DFT results

Within optB88-vdW, AlLaO3 in Imma is found to have an atomic volume of 11.2 Å³/atom. Measurements on AlLaO3 (Pm-3m) find a volume of 11.11 Å³/atom (diffraction).